First-principles data

At the LAK level, NTa₂ (P6₃/mmc, no. 194) (lattice fixed to that of Re₂N) shows a density of states N(E) averaged over approximately E_F ± 0.2 eV of 0.387 states/eV per atom.
At the AM05 level, BaTi2HfO6 (R32) shows a magnetic moment of 0.16 μB/atom.
At the SCAN level, AuCoSn₂ (P3m1, no. 156) ((0001) biaxial strain, ε = +1.5%) shows a calculated bandgap energy of 0.00 eV.
At the GGA-PBE level, As₂BIn (P-4m2, no. 115) (remark: doubtful) shows a density of states N(E) averaged over approximately E_F ± 0.2 eV of 0.050 states/eV per atom.
According to GGA-PBE, Al₂As₂In₃Sb₃ (R3m, no. 160) ((0001) plane strained biaxially by +2%, remaining dimensions unchanged) has a strain energy of 7.967 meV/atom and a half-trace of the in-plane stress tensor (compression negative) of 1.976 GPa.
According to r²SCAN, skutterudite IrSb₃ (uniaxially strained by -1.6% along [111]) (remark: without LO-TO splitting) has a maximum zone-center phonon frequency (no LO-TO splitting) of 214 1/cm.
According to PET-MAD-S 1.6 (machine-learned potential), hexagonal O₃W (P6/mmm, no. 191) has a cell volume per atom of 14.9 Å³ per atom. As measured, it has a volume of 14.99 Å³/atom (diffraction).
At the LDA level, a nanosheet of Se₃Zr (in-plane strain: +1.6%, biaxial) shows a VBM depth below vacuum of 5.51 eV.